Calculated properties

| compound | space group | case | method | remark | result | observed |
|---|---|---|---|---|---|---|
| ZrO2 | - | (100) film, about 9 Å thick, with Ti for the outermost Zr | PBE | - | average nearest-neighbour interatomic distance 1.973 Å; out-of-plane distance between the outermost atoms 7.178 Å; d_NN between a substituted site and the rest of the film 1.866 Å | - |
| AlIn7O12 (aluminum indium oxide) | P1, #1 | - | PBEsol | - | excess enthalpy over a mechanical mixture of Pbcn In2O3 and Pbcn Al2O3 24.79 meV per atom | - |
| Al5GaSe6 (aluminum gallium selenide) | - | 2D sheet | optB86b-vdW | doubtful: it includes the strain energy of another functional's geometry | heat of formation -0.6 eV/atom | - |
| Mo2Te3S | Cm, #8 | - | SevenNet-l3i5 (machine-learned potential) | doubtful: it includes the strain energy of another functional's geometry | heat of formation -0.4 eV/atom | - |
| TiAu2 intermetallic | I4/mmm, #139 | - | MACE-MPA-0 (machine-learned potential) | - | mean atomic volume 17 Å^3/atom | volume = 16.74 Å³/atom (diffraction) |
| Ba3Al3SiGe2 | R32 | - | r2SCAN | - | heat of formation -0.5 eV/atom | - |
| (001) rock salt SrO surface | Fm-3m, #225 | 10.4 Å film | HSE06 | - | calculated E_gap 3.4 eV | bulk SrO (Fm-3m): band gap = 5.7 eV |
| Mo2SeSTe2 | - | 2D sheet | Stillinger-Weber (force field) | - | mean 2D Young's modulus 81.55 N/m | - |